DFT results

crystal & space group & system & measured & method & remark & calculated band gap [eV] \\
\hline
orthorhombic Ta$_3$N$_5$ & - & based on the r2SCAN crystal structure & - & r2SCAN0 & - & 3.21 \\
cubic Si$_3$N$_4$ & - & based on the r2SCAN crystal structure & band gap = 4.85 eV (powder, soft X-ray emission and absorption) & HLE17 & - & 4.30 \\
PrB$_6$ & Pm$\bar{3}$m, no. 221 & - & - & AM05 & 4f levels left out & 0.00 \\
zinc-blende CuCl & F$\bar{4}$3m, no. 216 & based on the r2SCAN crystal structure & band gap = 3.42 eV (single crystal, direct) & HSE06 with spin-orbit coupling & - & 2.35 \\